DFT results

When Cs2CrO4 (space group Pnma) is calculated with HSEsol, the theoretical minimum direct energy gap is 4.83 eV. When tetragonal Sr2CdGe2OS6 (space group No. 113) (on the r2SCAN structure) is calculated with G0W0@r2SCAN, the theoretical minimum direct energy gap is 4.39 eV. Experimentally, it has a band gap of 3.62 eV (optical).